Simulation summary

Formula & Space group & System & Functional & Remark & Result & experimental value \\
\hline
Cu2PtFe & #99 & - & GGA-PBEsol & - & lattice constant a 2.675 Å; lattice constant c 6.931 Å; density 12.66 g/cm³; mean distance to the nearest neighbour 2.527 Å; shortest distance between two atoms 2.486 Å & - \\
Y2Cu2Ga & C2/c & - & GGA-PBEsol & - & elastic Debye temperature 274.1 K & - \\
TiTaW4 & Cmmm & - & r²SCAN & - & lattice constant a 4.486 Å; lattice constant b 9.649 Å; lattice constant c 4.492 Å; density 16.46 g/cm³; mean distance to the nearest neighbour 2.727 Å; shortest distance between two atoms 2.690 Å & - \\
NbTa2Sc3C6 & - & (010) surface slab, thickness ≈ 14 Å, indexed as {11-20} in the underlying hexagonal cell & HSE & - & calculated band gap 0.00 eV & - \\
NiTiZr2 & #99 & - & HSEsol & - & density of states within about 0.2 eV of the Fermi level 0.855 states/eV per atom; mean Fermi velocity 3.306 10⁵ m/s & - \\
TiSnO3 & #11 & (010) facet, 5.6 Å thick film & MS1 & - & calculated band gap 2.86 eV & bulk TiSnO3 (R-3): band gap 1.82 eV (powder, diffuse reflectance) \\
Hf5TiN6 & P-6m2 & neutral Ti vacancy, 48-atom cell & r²SCAN & - & mean outward shift of the defect site's first shell of neighbours 0.113 Å; largest shift of a host atom 0.115 Å & - \\
NaKGe2As2 & #156 & (11-20) facet, 3.8 Å thick film & r²SCAN & - & ionization energy 3.21 eV & - \\
Ba2PtZn2 & C2/m & - & GGA-PBEsol & - & density of states within about 0.4 eV of the Fermi level 0.623 states/eV per atom & - \\
TiBaO3 & #12 & V(O)[0] (site 2 of 3), 30-atom simulation cell, with respect to the elemental phases & r2SCAN+rVV10 & doubtful: it includes the strain energy of another functional's geometry & formation energy 6.09 eV & - \\
V4ZrHf3C6N2 & #6 & - & PET-OMAD-S (machine-learned potential) & - & transverse speed of sound in a polycrystal 4.364 km/s; elastic Debye temperature 660.5 K & - \\
AuAg4 & I4/m & - & WC & - & calculated band gap 0.00 eV & - \\
Ir5WV4 & #123 & - & GGA-PBEsol & - & elastic constant C33 455.6 GPa; elastic constant C44 175.5 GPa; Poisson's ratio (Hill average) 0.300; longitudinal speed of sound in a polycrystal 5.560 km/s; transverse speed of sound in a polycrystal 2.974 km/s; elastic Debye temperature 413.3 K & - \\
Ni3Fe2Mn & #129 & (100) facet, 7.0 Å thick film & HSE & - & net magnetic moment 2.09 μB/atom & - \\
Sn2Pb3SSe4 & #139 & (100) facet, 4.2 Å thick film & HSE & - & electron affinity 3.17 eV & - \\
Al6P5Sb & C2 & neutral Al vacancy (site 3 of 3), 36-atom cell, from the pure elements & mBEEF & doubtful: it includes the strain energy of another functional's geometry & formation energy 5.38 eV & - \\
Cu2HgGeSe3Te & Amm2 & - & BEEF-vdW & doubtful: it includes the strain energy of another functional's geometry & formation energy -0.15 eV/atom & - \\
alpha-TeO2 & P41212 & Y substituting for Te, 1 in 8 & GGA-PBEsol & - & substitution energy -5.63 eV & - \\
Ta2Nb3Ti2C7 & #8 & Ta(Ti)[0] (site 2 of 2), supercell size: 42 atoms & LDA & - & density of states within about 0.4 eV of the Fermi level 0.334 states/eV per atom & - \\
rutile TiO2 & - & - & optB86b-vdW & - & calculated widest gap near the Fermi level 1.879 eV; calculated gap between filled and empty levels 1.879 eV & band gap 2.92 eV (polycrystal, 93% dense, diffuse reflectance) \\
InGaAl2N4 & I-42m & neutral Ga vacancy, 32-atom cell & r²SCAN & - & net spin moment of the cell 3 μB; largest spin moment on one atom 0.557 μB & - \\
MoAs2 & #12 & - & r²SCAN & - & density of states within about 0.4 eV of the Fermi level 0.362 states/eV per atom & - \\
Ni3CoGe2Si2 & #38 & V(Si)[0] (10-fold site), supercell size: 32 atoms & r²SCAN & - & density of states within about 0.4 eV of the Fermi level 0.437 states/eV per atom & - \\
Ni3Ti2Si4 & #14 & Zr(Ti), 1-in-8 replacement & r2SCAN+SOC & doubtful: it includes the strain energy of another functional's geometry & substitution energy -0.33 eV & - \\
YHBrI & #164 & free-standing 2D crystal, 3 monolayers & HISS+SOC & doubtful & ionization energy 6.65 eV & - \\
TiMoSi & Pnma & (001) surface, 12.0 Å film & r²SCAN & - & work function 4.45 eV & - \\
β-MoMgO4 & - & P(O) (site 1 of 5), 1-in-32 replacement & HSE & - & calculated widest gap near the Fermi level 1.665 eV; calculated gap between filled and empty levels 1.589 eV; net spin moment of the cell 1 μB; largest spin moment on one atom 0.412 μB & undoped MoMgO4 (C2/m): band gap 4.97 eV (single crystal, optical absorption edge) \\
α-cristobalite GeO2 & P41212 & Ag substituting for Ge, 1 in 8 & GGA-PBEsol & - & net spin moment of the cell 1 μB; largest spin moment on one atom 0.188 μB & - \\
RhPtGe & F-43m & Co substituting for Rh, 1 in 8 & SevenNet-l3i5 (machine-learned potential) & - & substitution energy 0.81 eV & - \\
Mg5CaP4 & #164 & (11-20) facet, 8.4 Å thick film & HSE & - & surface energy 0.94 J/m2 & - \\
Ag2ClBr & Fmm2 & (100) surface, 16.8 Å film & AM05 & doubtful: it includes the strain energy of another functional's geometry & surface energy 0.07 J/m2 & - \\
InRh3Mg2 & #123 & (110) facet, 6.6 Å thick film & r²SCAN & - & work function 4.36 eV & - \\